{"compound": "orthorhombic VRuCoPd", "space_group": "Pmmm", "method": "PBEsol+DMFT", "calculated Eg [eV]": 0.00}
{"compound": "tetragonal LuScSi", "space_group": "I4/mmm", "system": "(001) in-plane biaxial strain of -3%", "method": "HSE06", "calculated Eg [eV]": 0.00}
{"compound": "GeBi2Te4", "space_group": "R3m", "system": "R3m order with 30% unlike pairs", "method": "LDA", "remark": "doubtful: the gap is so narrow that the bands may be crossed or inverted", "calculated Eg [eV]": 0.07, "expt.": "GeBi2Te4 (R-3m): band gap = 0.2 eV"}
{"compound": "PuCo2Si2", "space_group": "Fmmm", "system": "+2.25% uniaxial strain along [100], other dimensions held", "method": "PBEsol", "calculated Eg [eV]": 0.00}
{"compound": "monoclinic Cs2Rh2NiS4", "space_group": "Cm", "method": "HSE06", "calculated Eg [eV]": 0.49}
{"compound": "InHfTi2N4", "space_group": "P2/m", "system": "+6.75% shear strain between [001] and [010]", "method": "PBEsol", "calculated Eg [eV]": 0.00}
{"compound": "Co3Ga", "space_group": "Cmcm", "system": "on the lattice of Co3Si", "method": "PBEsol+DMFT", "calculated Eg [eV]": 0.00}
{"compound": "Cd2LaRh", "space_group": "Cmcm", "system": "+3% uniaxial strain along [010], other dimensions held", "method": "PBEsol+DMFT", "calculated Eg [eV]": 0.00}
{"compound": "tetragonal Ag2CoSnS4", "space_group": "I-4", "method": "PBEsol", "remark": "doubtful: the gap is so narrow that the bands may be crossed or inverted", "calculated Eg [eV]": 0.07}
{"compound": "rhombohedral SbB4P5", "space_group": "R3m", "method": "HSE06", "calculated Eg [eV]": 0.00}
{"compound": "HfZrW2Si4", "space_group": "Pmmm", "method": "r2SCAN", "calculated Eg [eV]": 0.00}
{"compound": "monoclinic Zr2Ti2B3", "space_group": "C2/m", "method": "PBEsol+DMFT", "calculated Eg [eV]": 0.00}